When the (11-20) 6H-SiC surface is calculated with band alignment in G0W0 (on r²SCAN's bands), the E$_{vac}$ − E$_{VBM}$ (G0W0, lowest-energy surface) is 7.04 eV and the G0W0 electron affinity is 3.78 eV. Experiment gives SiC (6H, P63mc) an electron affinity of 3.8 eV. Experiment gives SiC (phase not stated) an ionisation energy of 6.46 eV (p-type; sum of electron affinity and band gap). We ran r2SCAN on Mg2Zn22S23 (Pm) and found that its volumetric mass density is 3.96 g/cm³, its ΔE vs. competing phases is 43 meV atom⁻¹ and its cohesive energy is 3.18 eV atom⁻¹. We ran r²SCAN+rVV10 on monoclinic (H$_3$O)$_2$(NO$_2$)(NO$_3$)$_3$ (P2$_1$, No. 4) and found that its calculated band gap is 3.42 eV. When trigonal Cs$_{17}$Pr$_{18}$CuS$_{36}$ (P3m1, No. 156) is calculated with HSEsol (remark: 4f levels left out), the calculated band gap is 2.84 eV. When orthorhombic Nb$_2$O$_5$ (Pnma, No. 62) is calculated with r2SCAN, the bulk modulus K is 101 GPa. We ran r2SCAN on triclinic SnIr$_8$Si$_{13}$S$_{11}$ (P1, No. 1) and found that its cell volume per atom is 16.8 Å^3/atom. We ran r²SCAN+rVV10 on CsHfReN4 (Pna21) and found that its volumetric mass density is 6.21 g/cm³, its ΔE vs. competing phases is 75 meV atom⁻¹ and its cohesive energy is 5.77 eV atom⁻¹. When tetragonal WRh (P4/mmm, No. 123) is calculated with r2SCAN, the cell volume per atom is 14.6 Å^3/atom. We ran r2SCAN on the (11-21) C40 TaSi$_2$ surface (slab: large) and found that its r2SCAN-calculated hydrogen adsorption energy ΔE_H is -0.33 eV. When monoclinic Cu(NO$_3$)$_2$ (P2$_1$/c, No. 14) (scheme: MBD-FI, parts: layers) is calculated with HSE06+MBD-FI (on r²SCAN+U+rVV10's structures), the HSE06+MBD-FI exfoliation energy is 11.8 meV/Å². When α-B$_2$O$_3$ (P3$_1$21, No. 152) is calculated with HSEsol, the formation energy is -2.53 eV atom⁻¹. In the lab, it shows a formation enthalpy of -1273.5 kJ/mol (hexagonal, 298 K). We ran r²SCANh on monoclinic Si$_{15}$BC$_{16}$ (Cm, No. 8) and found that its cell volume per atom is 10.2 Å^3/atom. When cubic Pb$_2$RhTaO$_6$ (Fm-3m, No. 225) is calculated with r2SCAN, the formation energy is -1.81 eV atom⁻¹. When trigonal Ti$_4$Au$_4$C$_3$ (P-3m1, No. 164) is calculated with r2SCAN, the net spin moment is 0.00 μB per atom. When B2 RhAl (Pm-3m) is calculated with r2SCAN, the formation energy is -1.17 eV atom⁻¹. As measured, it has a formation enthalpy of -212.7 kJ/mol (powder, direct synthesis calorimetry). We ran r²SCAN+rVV10 on orthorhombic TlGaSiSe$_4$ (I222, No. 23) and found that its shear modulus μ is 14 GPa and its E-modulus is 36 GPa. We ran r2SCAN on Y4Sb3O (P4/nmm) and found that its bulk modulus K is 75 GPa. When tetragonal LaThPd$_2$As$_2$O$_2$ (P4mm, No. 99) is calculated with r2SCAN, the net spin moment is 0.00 μB per atom. We ran r2SCAN on the (011) surface of ScNiAl (Cmcm) (no spin) and found that its E$_{vac}$ − E$_F$ is 3.35 eV. We ran HSE06 on rhombohedral NaSr$_4$Cu$_2$Si$_2$Cl$_3$ (R-3m, No. 166) and found that its calculated band gap is 0.00 eV. When the (110) surface of TbCu4Ag (F-43m) is calculated with r2SCAN, the E$_{vac}$ − E$_F$ is 4.14 eV. When rhombohedral RbPb$_2$BiSe$_4$ (R3m, No. 160) is calculated with r²SCAN+rVV10, the net spin moment is 0.00 μB per atom. When tetragonal CaGe (I4$_1$/amd, No. 141) is calculated with r2SCAN, the surface energy γ of the lowest-energy face in its most stable termination is 0.51 J/m^2 and the WF of the most easily formed facet in its most stable termination is 2.14 eV. We ran r2SCAN on the (001) surface of La3CBi (Pnma) and found that its surface formation energy is 0.74 J/m^2.